{"formula": "AlScGaInO6", "sg": "Cm, No. 8", "xc": "MACE-MPA-0 (machine-learned potential)", "ΔE_f [eV per atom]": -2.52}
{"formula": "Ga2AlInAs3Sb", "sg": "Cm, No. 8", "xc": "r2SCAN meta-GGA", "ΔE_f [eV per atom]": -0.40}
{"formula": "B2 MgY", "sg": "Pm-3m", "lab value": "formation enthalpy = -25.2 kJ/mol (powder)", "xc": "DFT (PBEsol)", "ΔE_f [eV per atom]": -0.10}
{"formula": "AlGaIn2O6", "sg": "Cm, No. 8", "xc": "r2SCAN meta-GGA", "ΔE_f [eV per atom]": -2.15}
{"formula": "NiCoFe2", "sg": "Pmma, No. 51", "xc": "PET-OMat-S (machine-learned potential)", "remark": "doubtful: it relaxed to a cell whose proportions differ from the given one's by over 8%", "ΔE_f [eV per atom]": -0.01}
{"formula": "OsO2", "sg": "P42/mnm", "lab value": "formation enthalpy = -294.6 kJ/mol (tetragonal, 298 K)", "xc": "DFT-LDA", "remark": "doubtful: it includes the strain energy of another functional's geometry", "ΔE_f [eV per atom]": -1.29}
{"formula": "Os2Hf", "sg": "P63/mmc, No. 194", "xc": "PET-OMat-S (machine-learned potential)", "ΔE_f [eV per atom]": -0.41}
{"formula": "Mg3CaTe8", "sg": "R-3, No. 148", "xc": "DFT (PBEsol)", "ΔE_f [eV per atom]": -0.67}
{"formula": "phenacite-type Ge3N4", "lab value": "Ge3N4 (phase not stated): formation enthalpy = -61.9 kJ/mol (298 K)", "xc": "DFT-LDA", "remark": "doubtful: it includes the strain energy of another functional's geometry", "ΔE_f [eV per atom]": -0.37}
{"formula": "TiZrS2Se2", "sg": "P-3m1, No. 164", "xc": "DFT-LDA", "remark": "doubtful: it includes the strain energy of another functional's geometry", "ΔE_f [eV per atom]": -1.41}
{"formula": "TiSiO4", "sg": "Cmmm, No. 65", "xc": "revPBE", "remark": "doubtful: it includes the strain energy of another functional's geometry", "ΔE_f [eV per atom]": -2.52}
{"formula": "In3GaSb4", "sg": "P-43m", "xc": "PBEsol+D3(BJ)+SOC", "remark": "doubtful: it includes the strain energy of another functional's geometry", "ΔE_f [eV per atom]": 0.00}
{"formula": "W2NbTaSe6S2", "sg": "Pm, No. 6", "xc": "r²SCAN+D3(BJ)", "ΔE_f [eV per atom]": -0.85}
{"formula": "ordered Ba0.75Sr0.25F2", "sg": "Pm-3m, No. 221", "xc": "DFT (PBE)", "remark": "doubtful: it includes the strain energy of another functional's geometry", "ΔE_f [eV per atom]": -3.87}
{"formula": "Ga3AsP2", "sg": "Cc, No. 9", "xc": "PET-MAD-S 1.6 (machine-learned potential)", "ΔE_f [eV per atom]": -0.49}
{"formula": "ordered In0.25Ga0.75Se", "sg": "Cm, No. 8", "case": "atomically thin sheet, 1 monolayer", "xc": "rev-vdW-DF2", "ΔE_f [eV per atom]": -0.48}